First-principles data

We ran r2SCAN+U on SrMn3O4 (P63mc) and found that its magnetisation μ₀M with spins free to rotate is 0.00 T and its net magnetization per magnetic atom after relaxation of the spin directions is 0.00 Bohr magnetons.
We ran r2SCAN+U on MgFeMoO₄ (Imma, #74) and found that its maximum local magnetic moment is 3.78 Bohr magnetons, its magnetic polarization J is 0.00 T and its energy of the lowest non-ferromagnetic order relative to the ferromagnetic state is -238 meV per magnetic atom.
When Cu₂TiO₄ (C2/c, #15) is calculated with DFT-r2SCAN, the heat of formation is -1.81 eV per atom.
We ran DFT-r2SCAN on Te₂S₃ (P3₂21, #154) and found that its total magnetic moment per atom is 0.00 μB per atom.
We ran the learned potential PET-MAD, at its own relaxed structure and not DFT's on rocksaline MgMoN₂ and found that its MLIP-relaxed volume is 9.62 Å³/atom, its MLIP formation energy (MLIP-relaxed structures) is -1.071 eV per atom and its energy relative to competing phases from a machine-learning potential at its own optimized geometries is -238 meV atom⁻¹. Experiment gives MgMoN2 (P63/mmc) a volume of 9.68 Å³/atom (298 K, diffraction).
We ran r2SCAN+rVV10 on Cu4Bi2O (P1) and found that its heat of formation is -0.27 eV per atom.
We ran DFT-r2SCAN on V₆NiGe (Pm-3, #200) and found that its ρ is 7.03 g/cc, its formation energy ΔE_cp relative to the most competing phases is 32 meV atom⁻¹, its atomization energy per atom is 4.82 eV per atom and its DOS(E_F) is 1.00 per eV per atom.
We ran r2SCAN+U on PdO2 (Pbcn) and found that its heat of formation is -0.53 eV per atom.
When NiPt (R-3m) is calculated with DFT-r2SCAN, the total magnetic moment per atom is 0.57 μB per atom. In experiments on Ni0.5Pt0.5 (alloy, Fm-3m), the saturation moment per atom is 0.22 μB (average moment per atom).
We ran DFT-r2SCAN on BiGaO₃ (Pnma, #62) and found that its bulk modulus B is 185 GPa.
We ran r2SCAN+U on Cu2FeGaRh2O7 (R3m) (remark: the magnetic order is undecided) and found that its total magnetic moment per atom is 0.00 μB per atom.
When MgMn₃Ni₄Sb₄ (P-43m, #215) is calculated with DFT-r2SCAN, the ρ is 7.27 g/cc, the formation energy ΔE_cp relative to the most competing phases is 10 meV atom⁻¹, the atomization energy per atom is 3.73 eV per atom and the DOS(E_F) is 0.37 per eV per atom.